Q: What does GGA-PBEsol give for GaRh₇ (#225)?
A: The formation energy is -0.17 eV per atom.

Q: What does r2SCAN+D3(BJ) give for bismuth(III) selenide (Bi₂Se₃) (#12)?
A: The volume is 29.0 Å3/atom.
When Bi2Se3 (R-3m) is measured, the volume is 28.38 Å³/atom (diffraction).

Q: What does GGA-PBEsol give for Al₃As₃InP (#25) (uniaxial ε_[010] = -3%, ε_⊥ = 0)?
A: The frequency of the lowest Γ-point optical mode (negative values denote imaginary frequencies) is 51.69 cm^-1.

Q: What does r²SCAN give for InN₃ScY (#44) (remark: without LO-TO splitting)?
A: The highest optical phonon frequency at Γ is 543 cm^-1.